Crystal  Space group  Case  Functional  Result  measured
orthorhombic CuO₂F  C222₁  -3% biaxial strain in the (001) plane  vdW-DF-C09  average volume per atom 9.8 Å³ per atom  -
monoclinic Cs₂PbCl₄  C2/m  -  DFT-PBEsol  lowest zone-centre optic mode frequency (negative when imaginary) 39.64 cm^-1; mean high-frequency relative permittivity 3.315; n∞ (orientational average) 1.821  -
rhombohedral Rh₂RuAl₄  R3m  +2% biaxial strain in the (0001) plane  hybrid DFT (HSE06)  calculated electronic band gap 0.00 eV  -
tetragonal strontium stannate  I4/mcm  -3.6% uniaxial strain along [110], other dimensions held  hybrid DFT (HSE06)  calculated electronic band gap 4.01 eV  unstrained SrSnO3 (Pnma): band gap = 3.9 eV (powder, 295 K, UV-Vis-NIR reflectance)
face-centered cubic nickel  -  +1.5% uniaxial strain along [111], other dimensions held  DFT (r2SCAN)  near-Fermi-level density of states (DOS, window half-width ≈ 0.2 eV) 1.323 states/eV per atom; average Fermi velocity 3.330 10⁵ m/s; degree of spin polarisation around EF -78.12 %; largest local spin magnetic moment μ_spin 0.742 μ_B; E(ε) − E(0) 2.669 meV per atom; uniaxial tensile stress (negative in compression) 5.786 GPa  unstrained Ni (Fm-3m): ordered moment = 0.62 μB (for Ni, neutron scattering)
Sc2RePt3Si4  P-4m2  -  MS0  ΔHf -0.81 eV atom⁻¹  -
trigonal MoW₂Se₃Te₃  P3m1  -  r²SCAN+rVV10  average volume per atom 23.3 Å³ per atom  -
TaC  P63/mmc  started as NiAs type  DFT (r2SCAN)  D_calc 13.64 g cm⁻³; average nearest-neighbour interatomic distance 2.276 Å; a 3.136 Å; c 5.516 Å; minimum nearest-neighbour distance for Ta 2.276 Å  TaC (fcc, Fm-3m): density = 14.48 g/cm³